Computed values

formula & symmetry & system & theory & remark & result & measured \\
\hline
WGeSi & Amm2 & -1% uniaxial strain along [010] & r²SCAN & - & a-axis lattice constant 9.268 Å; b-axis lattice constant 4.579 Å; c-axis lattice parameter 7.998 Å; crystallographic density D$_{x}$ 11.14 g/cm^3; average nearest-neighbor distance 2.616 Å; d$_{min}$(Ge–first shell) 2.609 Å & - \\
AgCu & Pm$\bar{3}$m, cubic & - & PET-OMat-S (machine-learned potential) & - & enthalpy of formation 0.11 eV atom⁻¹ & - \\
CdAu$_{4}$Na$_{2}$S$_{4}$ & Ibam, orthorhombic & - & GGA-PBE & - & enthalpy of formation -0.50 eV atom⁻¹ & - \\
Ta$_{2}$YLaO$_{8}$ & C2, monoclinic & - & RPBE & doubtful: it includes the strain energy of another functional's geometry & enthalpy of formation -3.25 eV atom⁻¹ & - \\
CdCaF$_{4}$ & Cmmm, orthorhombic & - & GGA-PBE & doubtful; without LO-TO splitting & maximum zone-center phonon frequency (no LO-TO splitting) 445 cm^-1 & - \\
AlB$_{5}$P$_{6}$ & Cm, monoclinic & +0.8% uniaxial strain along [100] & HSE06@PBE & - & calculated band-gap energy 1.78 eV & - \\
ZrSiO4 & I41/amd & +0.75% uniaxial strain along [001] & rigid-ion Morse (force field) & - & strain energy E$_{s}$ 0.755 meV per atom; stress along the uniaxial loading direction (positive for tension) 2.934 GPa & - \\
MoGeSi & I4mm, tetragonal & +0.8% biaxial strain in the (001) plane & DFT-LDA & doubtful: the average over energy may be far from the value at the Fermi level itself, and can even change the other way & DOS within ~0.2 eV of E$_{F}$ 0.115 states/eV per atom & - \\
ZnCdSi$_{4}$O$_{10}$ & Amm2, orthorhombic & - & r²SCAN & - & average electron effective mass 0.44 m_e & - \\
stannite-type SnCdCu$_{2}$S$_{4}$ & - & - & GGA-PBE & - & cell volume per atom 21.9 Å³ per atom & - \\
TaNbP2 & Fmm2 & - & PET-OMat-S (machine-learned potential) & - & enthalpy of formation -0.96 eV atom⁻¹ & - \\
A-type Eu$_{2}$O$_{3}$ & P$\bar{3}$m1, trigonal & - & GGA-PBEsol & - & cell volume per atom 14.0 Å³ per atom & Eu2O3 (Ia-3): volume 16.05 Å³/atom (diffraction) \\
FeZrH$_{2}$ & Cmmm, orthorhombic & - & GGA-PBE & doubtful: it includes the strain energy of another functional's geometry & enthalpy of formation -0.21 eV atom⁻¹ & - \\
Ni$_{2}$PdRuSi$_{4}$ & Pm, monoclinic & - & SevenNet-l3i5 (machine-learned potential) & doubtful: it relaxed to a cell whose proportions differ from the given one's by over 8% & cell volume per atom 13.3 Å³ per atom & - \\
TaW$_{2}$Si$_{3}$ & Cm, monoclinic & - & r²SCAN & - & ⟨d⟩ from the Ta site to its 10 NNs 2.765 Å & - \\
Ti$_{2}$SrBaO$_{6}$ & Pm, monoclinic & - & GGA-PBEsol & doubtful & harmonic average of the effective mass of holes over crystal directions 1.143 m_e & - \\
Sn$_{3}$C$_{3}$Si$_{2}$ & P3m1, trigonal & - & r²SCAN+rVV10+SOC & - & cell volume per atom 17.1 Å³ per atom & - \\
ordered Sn$_{0.5}$Ge$_{0.5}$ & Imm2, orthorhombic & - & GGA-PBEsol & - & DOS within ~0.2 eV of E$_{F}$ 0.090 states/eV per atom & - \\
Ge5Si7 & P3m1 & +1% uniaxial strain along [1-100] & GGA-PBEsol & doubtful: the gap is so narrow that the bands may be crossed or inverted & calculated band-gap energy 0.03 eV & - \\
AlIn$_{2}$P$_{2}$As & P$\bar{3}$m1, trigonal & - & GGA-PBEsol & - & DOS within ~0.2 eV of E$_{F}$ 0.427 states/eV per atom & - \\
Mn$_{11}$ReY & Imm2, orthorhombic & - & GGA-PBE & - & net magnetic moment μ 0.06 μ_B/atom & - \\
CdSnSbBi & R3m, rhombohedral & +0.75% biaxial strain in the (0001) plane & PBE+SOC & - & calculated band-gap energy 0.00 eV & - \\
Pt$_{2}$S$_{2}$SeTe & C2/m, monoclinic & -0.5% uniaxial strain along [010] & rev-vdW-DF2 & - & DOS within ~0.4 eV of E$_{F}$ 0.277 states/eV per atom; strain energy E$_{s}$ 0.196 meV per atom; stress along the uniaxial loading direction (positive for tension) -0.573 GPa & - \\
Ag$_{3}$Sb & P$\bar{6}$m2, hexagonal & -2% biaxial strain in the (0001) plane & GGA-PBE & doubtful & DOS within ~0.2 eV of E$_{F}$ 0.317 states/eV per atom; average v$_{F}$ 10.31 10⁵ m/s & - \\